{"compound": "ScInN2", "space_group": "P3m1", "system": "+1.5% biaxial strain in the (0001) plane", "method": "LDA", "calculated lowest direct bandgap [eV]": 1.454}
{"compound": "Hg₃MgGe₂Se₈", "space_group": "C2, No. 5", "system": "under biaxial strain of +0.8% in the (001) plane", "method": "r²SCAN", "calculated lowest direct bandgap [eV]": 0.795}
{"compound": "CdZn₃S₄ (cadmium zinc sulfide)", "space_group": "P3m1, No. 156", "method": "PBE0@PBE", "calculated lowest direct bandgap [eV]": 3.279, "experiment": "Cd0.25Zn0.75S (alloy, P63mc): band gap 3.2 eV (film, optical absorption)"}
{"compound": "HfO2", "space_group": "Pca21", "method": "HSE06@PBE", "calculated lowest direct bandgap [eV]": 6.544, "experiment": "HfO2 (monoclinic, P21/c): smallest direct gap 5.61 eV (powder, 300 K, diffuse reflectance)"}
{"compound": "ScGaO₃ (scandium gallium oxide)", "space_group": "R32, No. 155", "system": "under biaxial strain of +2.4% in the (0001) plane", "method": "B3LYP+D3(BJ)", "calculated lowest direct bandgap [eV]": 5.208}
{"compound": "LaBiAl2O6", "space_group": "Imm2", "method": "PBEsol", "calculated lowest direct bandgap [eV]": 2.858}
{"compound": "alpha-germanium nitride", "system": "+1% equibiaxial strain in (0001), other strain components zero", "method": "HSE06@PBE", "calculated lowest direct bandgap [eV]": 3.751}
{"compound": "Mg₃CdZn₂Te₆ (magnesium cadmium zinc telluride)", "space_group": "P3m1, No. 156", "method": "r²SCAN", "calculated lowest direct bandgap [eV]": 1.691}